Simulation summary

Within DFT-r2SCAN, VAlO₃ (R3c) is found to have a mean atomic volume of 9.3 Å³/atom.
Ti5Sn2O12 (P21/m) was studied in r2SCAN+U+rVV10, where its mean atomic volume equals 19.9 Å³/atom.
Within DFT-r2SCAN, Sc₄N₃Br (P6₃/mmc) is found to have a mean atomic volume of 13.6 Å³/atom.
Zr12Si8SeS3 (P21/m) was studied in DFT-r2SCAN, where its mean atomic volume equals 17.9 Å³/atom.
Within r2SCANh, TaIrSn₁₄Ti₄O₄₀ (P1̄) is found to have a mean atomic volume of 11.6 Å³/atom.
Within r2SCAN+rVV10, MoW₆Se₆S₈ (R3) is found to have a mean atomic volume of 19.3 Å³/atom.
Within r2SCAN+rVV10, Sr₃As₂O (P4/mbm) is found to have a mean atomic volume of 23.9 Å³/atom.
SnPbCo₂W₂Ta₂ (Pmm2) was studied in DFT-r2SCAN, where its mean atomic volume equals 17.6 Å³/atom.
Within DFT-r2SCAN, TaW2C (P4/nmm) is found to have a mean atomic volume of 13.7 Å³/atom.
Within DFT-r2SCAN, Si (silicon) (P4₂/ncm) is found to have a mean atomic volume of 20.8 Å³/atom. Measurements on Si (Fd-3m) find a volume of 20.02 Å³/atom (diffraction).
AlGa₇InCu₃As₆S₆ (Pmm2) was studied in DFT-r2SCAN, where its mean atomic volume equals 21.0 Å³/atom.
Within DFT-r2SCAN, K3CuS2 (I4132) is found to have a mean atomic volume of 30.6 Å³/atom.
Within DFT-r2SCAN, Li₄GeSiO₆ (Pmn2₁) is found to have a mean atomic volume of 10.2 Å³/atom.
Within r2SCAN+D4, W7Sb4Se14 (P-3) is found to have a mean atomic volume of 24.4 Å³/atom.
TiSb₂O₈H₂ (C2/m) was studied in r2SCAN+rVV10, where its mean atomic volume equals 10.2 Å³/atom.
Within r2SCAN+rVV10, Ni₇Ta₂Te (I4mm) is found to have a mean atomic volume of 13.6 Å³/atom.